Experimentally, S (Fddd) has a volume of 25.78 Å³/atom (diffraction).
Q: What does optB88-vdW give for S (space group I4/mmm)?
A: The volume is 22.9 Å³ per atom.

Task: estimate the r2SCAN result for PdV2Ta6 (space group Immm).
Answer: volume 16.6 Å³ per atom